{"formula": "NbWTe4", "sg": "#187", "case": "-3% biaxial (0001) strain at constant perpendicular cell length", "xc": "rev-vdW-DF2", "density of electronic states g(E) within roughly 0.2 eV on either side of the Fermi level [states/eV per atom]": 0.694, "strain energy [meV atom⁻¹]": 24.05, "average in-plane stress (tensile positive) [GPa]": -4.791}
{"formula": "cubic BaZrO3", "xc": "PET-MAD-S 1.6 (machine-learned potential)", "longitudinal wave velocity of the polycrystalline aggregate [km s⁻¹]": 6.782, "isotropic aggregate VS [km s⁻¹]": 4.001, "θD^el [K]": 537.1, "experiment": "Debye temperature = 544 K (from elastic constants, ultrasonic pulse echo)"}
{"formula": "W2NiPt", "sg": "#25", "xc": "r2SCAN meta-GGA", "density of electronic states g(E) within roughly 0.2 eV on either side of the Fermi level [states/eV per atom]": 0.655, "mean Fermi speed [10⁵ m/s]": 3.948}
{"formula": "Zn2ScAl3O8", "sg": "#8", "xc": "SevenNet-l3i5 (machine-learned potential)", "softest optical mode frequency at q = 0 (negative if unstable) [cm-1]": 107.0}
{"formula": "La2WS6", "sg": "R-3", "case": "at 3 GPa", "xc": "PET-OMAD-S (machine-learned potential)", "mean atomic volume [Å3/atom]": 20.7}
{"formula": "NaFeO2", "sg": "C2/m", "case": "+1% biaxial strain in the (001) plane", "xc": "CHGNet 0.3.0+D3(BJ) (machine-learned potential)", "remark": "doubtful", "mean atomic volume [Å3/atom]": 10.7, "experiment": "unstrained NaFeO2 (Pna21): volume = 13.60 Å³/atom (diffraction)"}
{"formula": "CuMnCl4", "sg": "#65", "xc": "GGA-PBEsol", "remark": "doubtful", "mean atomic volume [Å3/atom]": 19.9}
{"formula": "BaCoFeAs2", "sg": "#119", "xc": "PW91", "density of electronic states g(E) within roughly 0.2 eV on either side of the Fermi level [states/eV per atom]": 0.547}
{"formula": "HfZrS4", "case": "sheet, +1% biaxial strain in its plane", "xc": "DFT-LDA", "E_vac − E_CBM [eV]": 5.44}
{"formula": "NaMoO3", "sg": "#167", "xc": "GGA-PBEsol", "computed energy gap [eV]": 0.00}
{"formula": "IrCo", "sg": "#166", "case": "uniaxial strain ∥ [0001]: +1.2%", "xc": "GGA-PBE", "computed energy gap [eV]": 0.00}
{"formula": "cubic Rb2KCrF6", "xc": "MS2", "total magnetic moment per atom [Bohr magnetons per atom]": 0.30}